{"compound": "Cm₆NiSb₂", "space_group": "P-62m", "method": "r2SCAN", "shear modulus G [GPa]": 32, "Young modulus [GPa]": 81}
{"compound": "orthorhombic ZnSiN2", "space_group": "Pna21", "system": "(100) surface", "method": "r2SCAN", "surface energy σ [J m⁻²]": 2.14}
{"compound": "GeMoSe₅", "space_group": "P2₁/c", "method": "r2SCAN+rVV10", "D_calc [g/cm³]": 5.02, "decomposition energy ΔE_d (compound minus competing phases) [meV atom⁻¹]": 24, "crystal binding energy relative to isolated atoms [eV atom⁻¹]": 3.80}
{"compound": "Cr₂Mn₄GeSiC₂", "space_group": "I-42m", "method": "r2SCAN", "E_f [eV atom⁻¹]": -0.08}
{"compound": "Zr₄Mo₃Mn₅", "space_group": "P-6m2", "method": "r2SCAN", "volume [Å^3/atom]": 17.2}
{"compound": "Cs₂RbNbSe₄", "space_group": "Pnma", "method": "HSEsol", "calculated electronic band gap [eV]": 2.97}
{"compound": "Co₂Be(321) slab", "space_group": "I4/mcm", "method": "PBEsol", "surface energy σ [J m⁻²]": 2.99}
{"compound": "IrO(O₂)F", "space_group": "Immm", "method": "r2SCAN+rVV10", "E_f [eV atom⁻¹]": -0.69}
{"compound": "NaCaAlIrO₆", "space_group": "P4/n", "method": "r2SCANh", "calculated E_g^dir [eV]": 1.24, "D_calc [g/cm³]": 6.00, "decomposition energy ΔE_d (compound minus competing phases) [meV atom⁻¹]": 34}
{"compound": "Nb₂PdSn₂", "space_group": "C2/m", "method": "PBEsol", "E_f [eV atom⁻¹]": -0.29}
{"compound": "KSbO₃ (potassium metaantimonate)", "space_group": "Fd-3m", "method": "r2SCAN", "calculated electronic band gap [eV]": 2.09}
{"compound": "CaCO3", "space_group": "P21/c", "method": "r2SCAN", "shear modulus G [GPa]": 55, "Young modulus [GPa]": 141, "experiment": "CaCO3 (calcite, R-3c): shear modulus 32 GPa (298 K, polycrystalline average), Young's modulus 84.3 GPa"}
{"compound": "Ba₂WP₃", "space_group": "P-1", "method": "r2SCAN", "D_calc [g/cm³]": 5.20, "crystal binding energy relative to isolated atoms [eV atom⁻¹]": 4.73}
{"compound": "Cu₃WO₅", "space_group": "Pc", "method": "r2SCAN+U", "volume [Å^3/atom]": 13.3}
{"compound": "Fe2TiO5", "space_group": "C2", "method": "r2SCAN+U", "site magnetic moment (max.) [μB]": 3.89, "magnetization [T]": 0.00, "FM stabilisation energy against the most favourable competing order [meV per magnetic atom]": -160.1}
{"compound": "Na2ZrS3", "space_group": "C2/m", "method": "r2SCANh", "width of the electrochemical stability window vs. Na [V]": 1.81}
{"compound": "CrGe₄", "space_group": "P-3m1", "method": "r2SCAN", "magnetic moment per atom [Bohr magnetons per atom]": 0.00}
{"compound": "ZrTaCo₂", "space_group": "P2₁/m", "method": "PBEsol", "shear modulus G [GPa]": 51, "Young modulus [GPa]": 140}
{"compound": "AlSbO₄ (aluminum antimonate)", "space_group": "P-42₁m", "method": "r2SCAN+rVV10", "D_calc [g/cm³]": 5.79, "decomposition energy ΔE_d (compound minus competing phases) [meV atom⁻¹]": -107, "crystal binding energy relative to isolated atoms [eV atom⁻¹]": 5.37}
{"compound": "alpha-chromic oxide", "method": "r2SCAN with spin-orbit coupling in second variation", "orbital magnetic moment of the most magnetic atom (r2SCAN) [μB]": -0.023}
{"compound": "La₁₂Ni₆Ru", "space_group": "Im-3", "method": "r2SCAN", "calculated electronic band gap [eV]": 0.00}
{"compound": "Fe₃Sc₂GaO₉(0001) slab", "space_group": "P-3c1", "method": "r2SCAN+U", "remark": "may be polar", "surface energy σ [J m⁻²]": 1.43}
{"compound": "AuCr₂SbO₄", "space_group": "P2₁/c", "method": "r2SCAN+U+rVV10", "site magnetic moment (max.) [μB]": 2.39, "magnetization [T]": 0.00, "absolute value of the spin polarization at E_F [%]": 0.00, "FM stabilisation energy against the most favourable competing order [meV per magnetic atom]": -56}
{"compound": "Y₂CoNi", "space_group": "I4₁md", "method": "r2SCAN", "bulk modulus K [GPa]": 68}
{"compound": "Ni2MoS5", "space_group": "P3m1", "method": "r2SCAN+rVV10", "E_f [eV atom⁻¹]": -0.62}
{"compound": "CrVO₃", "space_group": "R3c", "method": "r2SCAN+U", "shear modulus G [GPa]": 106, "Young modulus [GPa]": 275}
{"compound": "P3N5", "space_group": "Cmc21", "system": "no spin", "method": "r2SCAN+rVV10", "volume [Å^3/atom]": 10.8, "experiment": "P3N5 (Imm2): volume 9.25 Å³/atom (diffraction)"}
{"compound": "Ni₂TaSi", "space_group": "Pmn2₁", "method": "r2SCAN", "volume [Å^3/atom]": 12.5}
{"compound": "PrAuSbAs", "space_group": "P4/nmm", "method": "r2SCAN", "E_f [eV atom⁻¹]": -0.83}
{"compound": "Mo₃O₈", "space_group": "Cmmm", "method": "r2SCAN+rVV10", "magnetic moment per atom [Bohr magnetons per atom]": 0.00}
{"compound": "Rb₂CuS₂", "space_group": "Immm", "method": "r2SCAN+rVV10", "bulk modulus K [GPa]": 36}
{"compound": "Sn₂Si", "space_group": "P2₁/m", "method": "r2SCAN", "E_f [eV atom⁻¹]": 0.06}